First-principles data

triclinic SnAl2Si3O11 (No. 1)
functional: r²SCAN+D3(BJ)
static relative permittivity: 5.7

CoNi5 (Cmmm), on the lattice of CoCu5
functional: vdW-DF-cx
DOS within ~0.2 eV of EF: 1.563 states/eV per atom
electron spin polarization in an energy window around EF: -77.88 %
largest local magnetic moment (spin contribution): 1.736 μ_B

rhombohedral AlPtCaBa (No. 160)
functional: AM05
DOS within ~0.2 eV of EF: 0.977 states/eV per atom
mean magnitude of the group velocity on the Fermi surface: 3.193 10⁵ m/s
Drude ħω_p (rms average over x, y and z): 3.495 eV
basal-plane Drude plasma energy ħω_p: 3.869 eV
c-axis Drude plasma frequency: 2.591 eV
direction-averaged resistivity scaling figure of merit (ρ0λ): 17.12 10⁻¹⁶ Ω m²

orthorhombic Mg3SrBaO5 (No. 44)
functional: TASK
electron effective mass: 0.60 m₀

trigonal VSeTe (No. 156)
functional: mBEEF
DOS within ~0.2 eV of EF: 0.573 states/eV per atom
mean magnitude of the group velocity on the Fermi surface: 2.492 10⁵ m/s
electron spin polarization in an energy window around EF: 73.15 %
largest local magnetic moment (spin contribution): 1.711 μ_B

tetragonal Bi3Sn4Cs (No. 123)
functional: DFT-PBEsol
remark: without LO-TO splitting
highest optical phonon frequency at Γ: 138 cm-1

Ir2TiAl4 (R-3m)
functional: DFT-PBEsol
lowest optical-branch frequency at the BZ center (negative for an imaginary mode): 84.99 cm-1

tetragonal InAl4P4Sb (No. 82)
functional: DFT-HSE06
max. Γ phonon freq. (computed cell): 433.5 cm-1
excess enthalpy over a mechanical mixture of I-4 In5P4Sb and I-4 Al5P4Sb: 3.911 meV atom⁻¹

hexagonal LiIBr2 (No. 194)
functional: DFT-PBEsol
elastic constant C44: -2.65 GPa

orthorhombic ordered ZnS0.5Se0.5 (No. 25)
functional: DFT-PBEsol
mean atomic volume: 20.7 Å³ per atom

tetragonal PdBaGe3 (No. 107), -1% uniaxial strain along [110]
functional: HISS
theoretical band-gap energy: 0.00 eV

YAuSTe (R-3m)
functional: BEEF-vdW
remark: without LO-TO splitting
highest optical phonon frequency at Γ: 268 cm-1

PtAl6Si2 (P-62m)
functional: DFT-r2SCAN
electrical resistivity at 300 K: 15.2 uOhm cm

orthorhombic cobalt monosilicide (No. 71), +3.38% shear strain between [010] and [001]
functional: DFT-HSE06
remark: without LO-TO splitting
highest optical phonon frequency at Γ: 522 cm-1
observed: unstrained CoSi (B20 cubic, P213): highest zone-centre phonon = 423.4 cm⁻¹ (single crystal, 40 K, inelastic neutron scattering)

rhombohedral ordered Rb2Se0.5Te0.5 (No. 166), -3.6% biaxial strain in the (11-20) plane
functional: DFT (LDA)
theoretical band-gap energy: 1.58 eV

1T-tantalum(IV) selenide, +2% uniaxial strain along [1-100]
functional: r²SCAN+D3(BJ)
remark: without LO-TO splitting
highest optical phonon frequency at Γ: 265 cm-1

tetragonal MnCrCaP2 (No. 119)
functional: vdW-DF2
magnetic moment: 0.61 μB per atom

CaZrSb2 (R3m)
functional: DFT-HSE06
lowest optical-branch frequency at the BZ center (negative for an imaginary mode): 112.7 cm-1

Li2SiSSe2 (Imm2)
functional: DFT-HSE06
mass density: 3.015 g/cm3
average distance from each atom to its closest neighbor: 2.308 Å
cell length a: 3.679 Å
b-axis lattice constant: 11.88 Å
average Si-site bond length (4 nearest neighbors): 2.245 Å

trigonal discandium carbide (No. 164)
functional: rVV10
DOS within ~0.2 eV of EF: 0.900 states/eV per atom
mean magnitude of the group velocity on the Fermi surface: 1.967 10⁵ m/s

rhombohedral Y2SSe2 (No. 166), on the lattice of Bi2SSe2
functional: DD-RSH-CAM
theoretical band-gap energy: 2.95 eV

trigonal BiMgTlBr6 (No. 149)
functional: DFT-r2SCAN
remark: without LO-TO splitting
highest optical phonon frequency at Γ: 226 cm-1

tetragonal NiV (No. 123)
functional: DFT-PBEsol
bulk modulus K: 227 GPa

monoclinic GaCuBr4 (No. 5)
functional: r²SCAN+D4
static relative permittivity: 5.4

WSe3 (Pm-3m), +1.6% biaxial strain in the (001) plane
functional: PET-OMAD-S (machine-learned potential)
mean atomic volume: 29.9 Å³ per atom

rhombohedral GaIn4NSb4 (No. 160)
functional: DFT-r2SCAN
mass density: 5.742 g/cm3
average distance from each atom to its closest neighbor: 2.581 Å
cell length a: 4.363 Å
lattice constant c: 54.22 Å
average N-site bond length (4 nearest neighbors): 2.452 Å

monoclinic InKCs2Br4 (No. 10)
functional: DFT-HSE06
theoretical band-gap energy: 3.79 eV

Sc2S (P4/nmm), +0.75% biaxial strain in the (100) plane
functional: DFT-PBEsol
lowest optical-branch frequency at the BZ center (negative for an imaginary mode): 93.73 cm-1

monoclinic In2Sc2GaN5 (No. 12)
functional: DFT-PBEsol
heat of formation: -0.76 eV atom⁻¹

hexagonal aluminium diboride (No. 191)
functional: DFT (LDA)
mean atomic volume: 8.3 Å³ per atom

L12 TiCo3 (Pm-3m)
functional: MS-PBEl
remark: doubtful
mean atomic volume: 11.7 Å³ per atom
observed: volume = 11.38 Å³/atom (diffraction)

trigonal Zn3Hg2MgTe6 (No. 156)
functional: DFT-HSE06
heat of formation: -0.55 eV atom⁻¹